Computed values

## BeZn$_3$Se$_4$ [P-43m, No. 215]
r2SCAN results
mean atomic volume: 21.3 Å³ per atom

## Sr2SeTe [R3m]
GLLB-SC results
computed lowest direct band-gap energy E$_{dir}$: 4.165 eV

## CsZnTlF$_4$ [I4mm, No. 107]
MGGAC results
computed lowest direct band-gap energy E$_{dir}$: 4.744 eV

## HfAlC2 [P4/mmm]
PET-OMat-S (machine-learned potential) results
VRH shear modulus G: 120.8 GPa
Hill-averaged Young's modulus: 301.4 GPa
C$_{11}$: 398.6 GPa
C$_{12}$: 96.49 GPa
C$_{13}$: 113.5 GPa
C$_{33}$: 350.7 GPa

## zinc-blende mercury(II) telluride
r2SCAN results
mean atomic volume: 35.5 Å³ per atom
measured: volume 34.01 Å³/atom (diffraction)

## hafnium molybdate [P-3m1, No. 164]
r2SCAN+D3(BJ) results
computed energy band gap: 3.78 eV

## Sr$_2$Ca$_2$Zn$_2$Bi$_3$As [Cm, No. 8]
PET-OMat-S (machine-learned potential) results
transverse sound velocity v$_t$ of the polycrystalline aggregate: 1.934 km/s
Θ$_D$ (elastic): 204.6 K

## TiPdAu2 [Pmmn]
MACE-MPA-0 (machine-learned potential) results
bulk modulus K: 163 GPa

## Si$_3$Ge$_2$Sn [I-4m2, No. 119], pressure: 3 GPa
r2SCAN results
lowest optical-branch frequency at the BZ center (negative for an imaginary mode): 66.47 cm^-1
average lattice thermal conductivity at 300 K: 30.34 W m-1 K-1
phonon thermal conductivity κ$_{ph}$ in the plane normal to c at 300 K: 35.68 W m-1 K-1
directionally averaged lattice thermal conductivity at 300 K without isotope scattering: 33.89 W m-1 K-1

## HfTiNbIn [P4mm, No. 99]
r2SCAN results
density of electronic states g(E) within roughly 0.2 eV on either side of the Fermi level: 0.913 states/eV per atom
mean Fermi velocity ⟨v$_F$⟩: 3.506 10⁵ m/s

## ZrTiGe$_2$Si$_2$ [C2, No. 5]
r2SCAN results
ΔE$_f$: -0.45 eV/atom

## SrIr$_2$In$_2$ [I4/mmm, No. 139]
BEEF-vdW results
bulk modulus K: 88 GPa

## Cu2CdSiSe2Te2 [C2]
PBEsol results
computed energy band gap: 0.31 eV

## La$_2$Fe$_2$MnRhSi$_4$ [C222, No. 21]
r2SCAN results
remark: doubtful: the cell isn't fully relaxed
magnetic moment per atom: 0.75 μ_B/atom

## GaAl$_3$As$_2$Sb$_2$ [P3m1, No. 156]
LDA results
lowest optical-branch frequency at the BZ center (negative for an imaginary mode): 43.75 cm^-1

## LiFeF$_6$ [R-3, No. 148]
r2SCAN results
lowest optical-branch frequency at the BZ center (negative for an imaginary mode): 110.3 cm^-1

## Mo$_2$InGaO$_8$ [Imm2, No. 44]
PBEsol results
lowest optical-branch frequency at the BZ center (negative for an imaginary mode): 91.18 cm^-1

## chalcopyrite zinc silicon nitride, (110)-plane biaxial strain: +2%
HSE06 results
computed lowest direct band-gap energy E$_{dir}$: 4.699 eV
strain energy per atom: 11.27 meV/atom
avg. in-plane stress (+ = tension): 8.614 GPa

## Ga$_2$Al$_2$NSb$_3$ [Cm, No. 8]
r2SCAN results
lowest optical-branch frequency at the BZ center (negative for an imaginary mode): -71.06 cm^-1

## L10 IrMn, +1.8% [110]/[001] shear strain
mBEEF results
magnetic moment per atom: 0.00 μ_B/atom

## GeCu2O4 [Fddd], +2% biaxial strain in the (110) plane, other dimensions held
r2SCAN results
lowest optical-branch frequency at the BZ center (negative for an imaginary mode): 110.7 cm^-1

## Mn3Pt [Pm-3m], +3% biaxial strain in the (110) plane, other dimensions held
r2SCAN results
density of electronic states g(E) within roughly 0.2 eV on either side of the Fermi level: 0.683 states/eV per atom
mean Fermi velocity ⟨v$_F$⟩: 3.703 10⁵ m/s
spin polarisation in the vicinity of the Fermi level: -40.96 %
maximum site-projected spin moment: 3.677 Bohr magnetons
measured: Mn3Pt (Pm-3m): ordered moment 3 μB (for Mn, give or take 0.3, at 77 K, by neutron diffraction, on a powder)

## Ir$_6$Zn$_3$ZrAl$_2$ [Immm, No. 71], (100)-plane biaxial strain: -1.5%
PBEsol results
remark: without LO-TO splitting
ω$_{max}$(Γ): 361 cm^-1

## Li$_2$CdGeSe$_2$S$_2$ [P1, No. 1]
PBEsol results
transverse sound velocity v$_t$ of the polycrystalline aggregate: 1.956 km/s
Θ$_D$ (elastic): 230.6 K

## AgGeP [R3m, No. 160]
HSE06 results
ΔE$_f$: -0.02 eV/atom

## ZnSnSSe [R-3m, No. 166]
HSE06 results
computed energy band gap: 0.00 eV

## HgGaBr4 [P-1]
rVV10 results
harmonic mean of the directional hole effective masses: 1.078 m₀
VRH shear modulus G: 6.78 GPa
Hill-averaged Young's modulus: 17.64 GPa
polycrystalline Poisson's ratio ν (Hill average): 0.301

## LiSc$_2$NbO$_6$ [R3, No. 146]
HSE06 results
remark: without LO-TO splitting
ω$_{max}$(Γ): 753 cm^-1

## Au$_3$VSe$_4$ [P-43m, No. 215], (110)-plane biaxial strain: +1.5%
PBEsol results
remark: without LO-TO splitting
ω$_{max}$(Γ): 285 cm^-1

## ZrTi2MoGe2 [P4mm]
r2SCAN results
ΔE$_f$: -0.52 eV/atom

## diamond (carbon), +2.4% strain along [111], no Poisson relaxation
LDA results
static ε$_r$: 5.8
measured: unstrained C (diamond, Fd-3m): static permittivity 5.68 (bulk)

## WFe$_2$Ni [P4/mmm, No. 123]
optB88-vdW results
ΔE$_f$: -0.01 eV/atom